Computed values

CaS2 in I4/mcm (on the lattice of SrS2) was studied in DD-r2SCANH, where its calculated electronic band gap equals 2.79 eV. Within rSCAN, CaSc$_{2}$Au$_{3}$ in P4/mmm is found to have a cell volume per atom of 20.7 Å3/atom. Within HSE12+SOC, Zr4Mo4Al3Ga in Amm2 is found to have a cell volume per atom of 17.9 Å3/atom. Zn$_{2}$AlGa$_{3}$O$_{8}$ in R$\bar{3}$m was studied in HSE (remark: doubtful: it includes the strain energy of another functional's geometry), where its ΔE$_{mix}$ vs. Fd$\bar{3}$m ZnGa$_{2}$O$_{4}$ and Fd$\bar{3}$m ZnAl$_{2}$O$_{4}$ equals 5.683 meV atom⁻¹. Within HSE, PtPbF$_{6}$ in R$\bar{3}$ is found to have an electron band mass of 0.92 m₀. RbAg$_{3}$Te$_{2}$ in P$\bar{3}$m1 (-0.8% equibiaxial strain in (0001)) was studied in r2SCAN+D4, where its strain energy equals 0.370 meV atom⁻¹ and its mean in-plane normal stress in the tension-positive convention equals -0.214 GPa. BaAgAl6 in P4/mmm was studied in HISS+SOC, where its DOS near E$_{F}$ (about ±0.2 eV) equals 0.251 states/eV per atom. HfSTe in R$\bar{3}$m was studied in rVV10, where its cell volume per atom equals 27.2 Å3/atom. In$_{5}$P$_{2}$As$_{2}$Sb in Imm2 was studied in r2SCAN0+SOC, where its calculated electronic band gap equals 1.09 eV. TiNb$_{2}$Al$_{9}$ in P$\bar{3}$m1 was studied in r²SCAN, where its bulk modulus B equals 128 GPa. AlB2-type HfB$_{2}$ (uniaxial strain ∥ [11$\bar{2}$0]: -1.5%) was studied in HSE, where its DOS near E$_{F}$ (about ±0.2 eV) equals 0.086 states/eV per atom, its strain energy equals 4.341 meV atom⁻¹ and its uniaxial normal stress (compression negative) equals -9.481 GPa. ZrTe in I4$_{1}$md was studied in rev-vdW-DF2, where its cell volume per atom equals 24.0 Å3/atom. Experimentally, ZrTe (P-6m2) has a volume of 23.68 Å³/atom (diffraction). Within GFN1-xTB (tight binding), zinc-blende GaAs in F$\bar{4}$3m (under +6.75% shear between [001] and [110]) (remark: without LO-TO splitting) is found to have a highest optical phonon frequency at Γ of 226 cm^-1. Measurements on unstrained GaAs (F-43m) find a highest zone-centre phonon of 269.1 cm⁻¹ (polycrystal, 295 K, micro-Raman). Within mBEEF, CaCu$_{4}$In in F$\bar{4}$3m is found to have a DOS near E$_{F}$ (about ±0.2 eV) of 0.448 states/eV per atom. Within AM05, Ca$_{2}$RhAgGa in Imm2 (fixed Ca$_{2}$RhCuGa cell) is found to have a DOS near E$_{F}$ (about ±0.2 eV) of 0.473 states/eV per atom. Within vdW-DF-cx, ZnAlBO$_{4}$ in I$\bar{4}$ (-0.8% equibiaxial strain in (001)) is found to have a strain energy of 0.800 meV atom⁻¹ and a mean in-plane normal stress in the tension-positive convention of -1.401 GPa. hexagonal Co$_{3}$N was studied in optB86b-vdW, where its cell volume per atom equals 9.4 Å3/atom. Ti$_{6}$Ga$_{2}$C in P4/mmm was studied in optPBE-vdW, where its cell volume per atom equals 15.3 Å3/atom. Within HSE, CuSn$_{3}$O$_{4}$ in Amm2 (remark: doubtful: it includes the strain energy of another functional's geometry) is found to have an enthalpy of formation of -0.96 eV/atom. BaPdZn$_{2}$ in R$\bar{3}$m (+2.4% equibiaxial strain in (0001)) was studied in HSE12s+SOC, where its DOS near E$_{F}$ (about ±0.2 eV) equals 0.519 states/eV per atom, its mean carrier speed at the Fermi energy equals 5.825 10⁵ m/s, its strain energy equals 10.29 meV atom⁻¹ and its mean in-plane normal stress in the tension-positive convention equals 2.791 GPa. Within EV93, In$_{2}$ScAlO$_{6}$ in R$\bar{3}$ is found to have an electron band mass of 0.36 m₀. TaTiSiC$_{3}$ in P3m1 was studied in HSE, where its bulk modulus B equals 202 GPa. GaSeCl in P2$_{1}$/m was studied in SCAN (remark: doubtful: it includes the strain energy of another functional's geometry), where its enthalpy of formation equals -0.94 eV/atom. Within GGA-PBEsol, SrVO$_{2}$ in R$\bar{3}$m (fixed CaVO$_{2}$ cell) is found to have a calculated electronic band gap of 0.00 eV.